Computed values

Within r2SCAN, monoclinic TaNb2W3C5 [Cm] (+1% (010) biaxial strain) is found to have an average volume per atom of 12 Å3/atom.

Within PBEsol, hexagonal W2V5N7 [P-6m2] is found to have a calculated VBM–CBM gap of 0.0 eV.

Zr3Ge3N8 [R3] (-1% biaxial strain in the (0001) plane) was studied in PBEsol, where its average volume per atom equals 12 Å3/atom.

Within PBE, rhombohedral Zr3Si3N8 [R3] (-1.5% (0001) biaxial strain) is found to have a direction-averaged hole mass mh (harmonic mean) of 1.503 m₀.

rhombohedral ordered Sc0.5Ga0.5N [R-3m] (uniaxial [11-20] strain of +3%) was studied in rVV10, where its calculated direct gap Eg,dir equals 2.676 eV.

Within PBE, tetragonal ordered Hf0.5Ti0.5N [P4/mmm] is found to have a calculated VBM–CBM gap of 0.0 eV.

Within LDA, monoclinic Ag2In [Cm] (+2.4% (001) biaxial strain) is found to have a calculated VBM–CBM gap of 0.0 eV.

cubic RuSi2 [Fm-3m] was studied in r2SCAN, where its density of states N(E) averaged over approximately EF ± 0.2 eV equals 0.692 states/eV per atom and its mean magnitude of the group velocity on the Fermi surface equals 6.116 10⁵ m/s.

trigonal ordered Ga0.5In0.5Sb [P3m1] was studied in PET-OMAD-S (machine-learned potential), where its Hill-averaged shear modulus GH equals 21.37 GPa, its VRH Young's modulus equals 55.13 GPa, its C11 equals 72.08 GPa, its C12 equals 31.78 GPa, its C13 equals 24.50 GPa and its C33 equals 88.03 GPa.

Within HSE03, monoclinic La2LuAlO6 [Pm] is found to have a calculated direct gap Eg,dir of 4.654 eV.

rhombohedral Al4C2Ge [R3m] (at p = 2 GPa) was studied in LDA, where its calculated VBM–CBM gap equals 0.0 eV.

trigonal ordered W0.5Mo0.5S0.5Se1.5 [P3m1] (+3% (0001) biaxial strain) was studied in PET-OMat-S+D3(BJ) (machine-learned potential), where its E_strain equals 24.19 meV atom⁻¹ and its average in-plane stress (σxx + σyy)/2 (tensile > 0) equals 6.413 GPa.

orthorhombic VNbO4 [Cmmm] (+2% (010) biaxial strain) was studied in PBEsol, where its average volume per atom equals 11 Å3/atom.

cubic ordered Mg2Ge0.5Si0.5O4 [F-43m] was studied in PBEsol, where its C44 equals 121.2 GPa, its polycrystalline Poisson's ratio ν (Hill average) equals 0.243, its polycrystalline longitudinal sound velocity equals 9.007 km/s, its transverse sound velocity vt of the polycrystalline aggregate equals 5.250 km/s and its θD from the mean sound velocity equals 811.7 K.

CsCrP2Se7 [C2] (+1% uniaxial strain along [100]) was studied in MACE-MPA-0 (machine-learned potential), where its average volume per atom equals 31 Å3/atom.

Within PET-OMat-S (machine-learned potential), PtAg [P-6m2] (+2.25% uniaxial strain along [0001]) is found to have an average volume per atom of 17 Å3/atom.

When LaBr3 (P63/m) is measured, the band gap is 5.9 eV. hexagonal LaBr3 was studied in HSE06, where its calculated direct gap Eg,dir equals 4.571 eV.

Cu3Se2 [P-421m] (+1.5% biaxial strain in the (001) plane) was studied in PET-OMat-S (machine-learned potential), where its E_strain equals 2.233 meV atom⁻¹ and its average in-plane stress (σxx + σyy)/2 (tensile > 0) equals 1.320 GPa.

Within PBE+D3, rhombohedral AgLiCl2 [R-3m] (uniaxial [0001] strain of +0.5%) is found to have an E_strain of 0.060 meV atom⁻¹ and an axial stress under uniaxial loading (tensile positive) of 0.206 GPa.

rhombohedral LuAgPF [R3m] was studied in PET-MAD-S 1.6+D3(BJ) (machine-learned potential), where its incompressibility equals 96 GPa.

W4Mo2Ir3Ag3 [Pm] (-1% biaxial strain in the (001) plane) was studied in PET-OMAD-S (machine-learned potential), where its average volume per atom equals 15 Å3/atom.

Experimentally, unstrained InSb (cubic -43m, F-43m) has a density of 5770 kg/m³. Within r2SCAN, β-tin-type InSb [I-4m2] (+0.5% biaxial strain in the (001) plane) is found to have a cell length a of 5.882 angstrom, a lattice parameter c of 3.208 angstrom, a crystallographic density Dx of 7.078 g/cc, a mean nearest-neighbour (NN) spacing of 3.048 angstrom, a smallest first-neighbour distance of antimony of 3.048 angstrom and a distance from Sb to its farthest first-shell neighbor of 3.208 angstrom.

Within HSE06@PBE, a sheet of WMoS4 (-0.5% biaxial strain in its plane) is found to have a calculated VBM–CBM gap of 2.3 eV.

orthorhombic Pb2SnS2Te [Immm] was studied in PBEsol, where its cell length a equals 4.246 angstrom, its b-axis length equals 6.049 angstrom, its lattice parameter c equals 12.74 angstrom, its crystallographic density Dx equals 7.357 g/cc, its mean nearest-neighbour (NN) spacing equals 2.939 angstrom and its smallest first-neighbour distance of tin equals 2.910 angstrom.